First-principles data

In the lab, WN (P-6m2) shows a volume of 10.23 Å³/atom (diffraction).
Q: What does DFT (LDA) give for tungsten mononitride (WN) (P6₃mc, No. 186)?
A: The V/N is 11.4 Å³ per atom.